## Rb2Cd2OSe2 (C2/m)
GW (G0W0 from r²SCAN) results
theoretical largest eigenvalue gap in the neighborhood of the Fermi level: 2.341 eV
theoretical highest occupied to lowest unoccupied eigenvalue gap: 2.341 eV

## MgZn2S3 (Cmc21)
hybrid DFT (HSE06) results
theoretical largest eigenvalue gap in the neighborhood of the Fermi level: 3.831 eV
theoretical highest occupied to lowest unoccupied eigenvalue gap: 3.831 eV

## CdSiAsP (I212121), neutral phosphorus vacancy (V_P), 32 atoms/cell
r²SCAN+D3(BJ)+SOC results
theoretical largest eigenvalue gap in the neighborhood of the Fermi level: 0.230 eV
theoretical highest occupied to lowest unoccupied eigenvalue gap: 0.000 eV

## Sn3Si5 (I-42m), antimony-on-tin substitution (Sb_Sn) (site 2 of 2), 1/15 substitution
hybrid DFT (HSE06) results
theoretical largest eigenvalue gap in the neighborhood of the Fermi level: 0.916 eV
theoretical highest occupied to lowest unoccupied eigenvalue gap: 0.000 eV

## InGa2Al5N8 (P3m1)
DFT-LDA results
theoretical largest eigenvalue gap in the neighborhood of the Fermi level: 1.466 eV
theoretical highest occupied to lowest unoccupied eigenvalue gap: 1.466 eV

## ZnTiNb2O8 (P2)
hybrid DFT (HSE06) results
theoretical largest eigenvalue gap in the neighborhood of the Fermi level: 4.131 eV
theoretical highest occupied to lowest unoccupied eigenvalue gap: 4.131 eV

## Y2C3N6 (R-3c), Ba substituting for Y, 1 in 8
hybrid DFT (HSE06) results
theoretical largest eigenvalue gap in the neighborhood of the Fermi level: 4.487 eV
theoretical highest occupied to lowest unoccupied eigenvalue gap: 0.186 eV
total spin magnetic moment of the cell: 1 μ_B
largest local spin magnetic moment μ_spin: 0.089 μ_B

## MnSn2O2Cl2, tellurium-on-chlorine substitution (Te_Cl) in a sheet, 1/10 substitution
hybrid DFT (HSE06) results
remark: not the ground state; doubtful: the step to a band edge, which was taken from another method's bands, may not hold here
theoretical largest eigenvalue gap in the neighborhood of the Fermi level: 2.195 eV

## pyrochlore Gd2Ti2O7, lutetium-on-gadolinium substitution (Lu_Gd), 1/8 substitution
DD-RSH-CAM results
theoretical largest eigenvalue gap in the neighborhood of the Fermi level: 5.521 eV
theoretical highest occupied to lowest unoccupied eigenvalue gap: 5.521 eV
total spin magnetic moment of the cell: 49 μ_B
largest local spin magnetic moment μ_spin: 6.901 μ_B
experimental value: undoped Gd2Ti2O7 (cubic pyrochlore, Fd-3m): band gap 3.5 eV

## β-TeO3, gold substituting for tellurium, 12.5% Au
hybrid DFT (HSE06) results
theoretical largest eigenvalue gap in the neighborhood of the Fermi level: 1.992 eV
theoretical highest occupied to lowest unoccupied eigenvalue gap: 0.126 eV
total spin magnetic moment of the cell: 1 μ_B
largest local spin magnetic moment μ_spin: 0.133 μ_B
experimental value: undoped TeO3 (VF3-type rhombohedral (phase I, beta-TeO3), R-3c): band gap 3.25 eV (powder)

## Tl3OAt (P63/mmc), neutral astatine interstitial (At_i), 30 atoms/cell
hybrid DFT (HSE06) results
theoretical largest eigenvalue gap in the neighborhood of the Fermi level: 0.847 eV
theoretical highest occupied to lowest unoccupied eigenvalue gap: 0.572 eV
total spin magnetic moment of the cell: 1 μ_B
largest local spin magnetic moment μ_spin: 0.340 μ_B

## SrLa2SnO6 (P21/c), Nb substituting for Sn, 1 in 4
hybrid DFT (HSE06) results
theoretical largest eigenvalue gap in the neighborhood of the Fermi level: 2.224 eV
theoretical highest occupied to lowest unoccupied eigenvalue gap: 1.519 eV
total spin magnetic moment of the cell: 1 μ_B
largest local spin magnetic moment μ_spin: 0.506 μ_B

## wurtzite GaN (P63mc)
DFT (r2SCAN) results
theoretical largest eigenvalue gap in the neighborhood of the Fermi level: 2.306 eV
theoretical highest occupied to lowest unoccupied eigenvalue gap: 2.306 eV
experimental value: band gap 3.51 eV (wurtzite, 2 K)

## Na3Ca3AlP4 (P63mc), antimony-on-phosphorus substitution (Sb_P) (4-fold site), 1/16 substitution
hybrid DFT (HSE06) results
theoretical largest eigenvalue gap in the neighborhood of the Fermi level: 1.717 eV
theoretical highest occupied to lowest unoccupied eigenvalue gap: 1.717 eV

## NaCaClBr2 (Cmcm), neutral bromine vacancy (V_Br), 30 atoms/cell
hybrid DFT (HSE06) results
theoretical largest eigenvalue gap in the neighborhood of the Fermi level: 3.706 eV
theoretical highest occupied to lowest unoccupied eigenvalue gap: 0.906 eV
total spin magnetic moment of the cell: 1 μ_B
largest local spin magnetic moment μ_spin: 0.053 μ_B

## NaTlO2 (I41/amd)
PBEsol+D3(BJ) results
theoretical largest eigenvalue gap in the neighborhood of the Fermi level: 0.731 eV
theoretical highest occupied to lowest unoccupied eigenvalue gap: 0.731 eV

## Zn3V2O8 (Cmce), Fe substituting for Zn (site 1 of 2), 1 in 6
hybrid DFT (HSE06) results
theoretical largest eigenvalue gap in the neighborhood of the Fermi level: 2.567 eV
theoretical highest occupied to lowest unoccupied eigenvalue gap: 2.567 eV
total spin magnetic moment of the cell: 4 μ_B
largest local spin magnetic moment μ_spin: 3.554 μ_B
experimental value: undoped Zn3V2O8 (Cmce): band gap 2.96 eV (powder, UV-vis absorption edge with integrating sphere)

## In5GaP5As (Cm)
DFT (PBEsol) results
theoretical largest eigenvalue gap in the neighborhood of the Fermi level: 0.455 eV
theoretical highest occupied to lowest unoccupied eigenvalue gap: 0.455 eV

## K3InP2 (C2/c), As substituting for P, 1 in 8
HISS results
theoretical largest eigenvalue gap in the neighborhood of the Fermi level: 1.740 eV
theoretical highest occupied to lowest unoccupied eigenvalue gap: 1.740 eV

## Na5CuO2Te (P4/mmm), iodine-on-tellurium substitution (I_Te), 1/4 substitution
hybrid DFT (HSE06) results
theoretical largest eigenvalue gap in the neighborhood of the Fermi level: 2.003 eV
theoretical highest occupied to lowest unoccupied eigenvalue gap: 0.000 eV
total spin magnetic moment of the cell: 1 μ_B
largest local spin magnetic moment μ_spin: 0.031 μ_B

## Sr2SnO4 (P42/ncm), zirconium-on-tin substitution (Zr_Sn), 1/4 substitution
DFT-LDA results
theoretical largest eigenvalue gap in the neighborhood of the Fermi level: 2.958 eV
theoretical highest occupied to lowest unoccupied eigenvalue gap: 2.958 eV
experimental value: undoped Sr2SnO4 (Cmce): optical gap 4.6 eV (roughly, at an unstated temperature, by optical absorption)

## Cu2MnSiS4 (I-42m), neutral silicon vacancy (V_Si), 32 atoms/cell
hybrid DFT (HSE06) results
theoretical largest eigenvalue gap in the neighborhood of the Fermi level: 1.131 eV
theoretical highest occupied to lowest unoccupied eigenvalue gap: 0.055 eV
total spin magnetic moment of the cell: 16 μ_B
largest local spin magnetic moment μ_spin: 4.435 μ_B

## CaCrP2O7 (P-1), neutral calcium vacancy (V_Ca), 44 atoms/cell
DFT (r2SCAN) results
remark: not the ground state; doubtful
theoretical largest eigenvalue gap in the neighborhood of the Fermi level: 0.805 eV

## AuGa5Te8 (C2), neutral tellurium interstitial (Te_i), 56 atoms/cell
HSEsol results
remark: doubtful
theoretical largest eigenvalue gap in the neighborhood of the Fermi level: 0.382 eV
theoretical highest occupied to lowest unoccupied eigenvalue gap: 0.382 eV